First-principles data

Formula	Space group	System	Method	Remark	Result	observed
Fe2CoPdNi4	P4/mmm	-	SevenNet-0 (machine-learned potential)	without LO-TO splitting	ω_max(Γ) 264 cm⁻¹	-
Hf2TiSi2	C2/m	-	r2SCAN	-	cell volume per atom 17.4 Å³ per atom	-
WMo6	I4/mmm	-	PBEsol+SOC	doubtful	DOS near EF (about ±0.2 eV) 0.575 states/eV per atom	-
PbSiGe2	Pmm2	-	PBEsol	-	ΘD (elastic) 248.7 K	-
Zr2CoNiSi2	C2/m	+0.75% uniaxial deformation along [100]	r2SCAN	-	cell volume per atom 14.8 Å³ per atom	-
ZrFeZn5	P4/mmm	-	r2SCAN	-	ρ_calc 6.966 g/cc; mean nearest-neighbour distance 2.580 angstrom; cell parameter a 4.206 angstrom; c 6.388 angstrom; mean Fe-site bond distance (CN = 8) 2.487 angstrom	-
In2GaAs3	C2/m	-	PBEsol	-	formation energy from the elements -0.04 eV/atom	-
Ba4PtP	P2/m	-	r2SCAN	-	cell volume per atom 48.6 Å³ per atom	-
NbCo4Al3	I4/mmm	+2% biaxial strain parallel to (001)	r2SCAN	doubtful	energy difference ΔE with respect to the unstrained lattice 9.810 meV atom⁻¹	-
HfTiRh6In4	Amm2	-	r2SCAN	-	DOS near EF (about ±0.4 eV) 0.459 states/eV per atom	-
Li3TaO4	P-42_1m	-	LDA	doubtful: it includes the strain energy of another functional's geometry	ΔE vs. Pmn21 order 23.73 meV atom⁻¹	-
NaAlSe2	I-42d	-	r2SCAN+D3(BJ)	doubtful: it includes the strain energy of another functional's geometry	formation energy from the elements -1.22 eV/atom	-
orthorhombic Cu2GeSe3	Imm2	+1.5% uniaxial deformation along [010]	PBEsol	-	DOS near EF (about ±0.2 eV) 0.151 states/eV per atom; energy difference ΔE with respect to the unstrained lattice 1.229 meV atom⁻¹; σ_uniaxial (tensile > 0) 1.269 GPa	-
Mg3Cd3S4Se2	P3m1	-	PBEsol	-	elastic tensor component C13 41.02 GPa; elastic tensor component C33 83.67 GPa; elastic tensor component C44 14.31 GPa; polycrystalline Poisson's ratio ν (Hill average) 0.367; longitudinal sound speed in the polycrystalline material 4.467 km s⁻¹; polycrystalline shear wave velocity 2.046 km s⁻¹	-
C10H10Cl2CdN6O2	P-1	-1.2% biaxial strain parallel to (001)	HSE06+D3	-	calculated energy band gap 3.87 eV	-
C6Br6	P2_1/c	-1.5% biaxial strain parallel to (100)	N12	-	harmonic mean of the directional hole effective masses 2.416 m0	-
ScAgMo2O8	P-3m1	-	r2SCAN	-	calculated minimum direct band gap 3.211 eV	-
Co2N	Pnnm	-	r2SCAN	-	incompressibility 274 GPa	-
Sc2Zr3Co2	C2/m	at 6 GPa	LDA	-	DOS near EF (about ±0.2 eV) 1.122 states/eV per atom	-
YTiZr6Cu4	I4mm	-	LDA	-	DOS near EF (about ±0.4 eV) 0.782 states/eV per atom	-
LaScO3	P3m1	-	GW (G0W0@PBE)	-	calculated energy band gap 5.40 eV	LaScO3 (Pnma): band gap = 6.0 eV (onset of optical conductivity)
MoTi4N5	I4/mmm	-	SevenNet-0 (machine-learned potential)	-	Hill-averaged shear modulus GH 105.4 GPa; Young's modulus (Voigt–Reuss–Hill average) 280.4 GPa; elastic tensor component C11 413.6 GPa; elastic tensor component C12 276.5 GPa; elastic tensor component C13 130.0 GPa; elastic tensor component C33 575.4 GPa	-
Ti2TaNbRu2Al10	I4/mmm	-	HSE06	-	formation energy from the elements -0.38 eV/atom	-
SrPtPb	P2_13	+3% biaxial strain in (001), no Poisson relaxation	rSCAN	-	DOS near EF (about ±0.4 eV) 0.489 states/eV per atom	-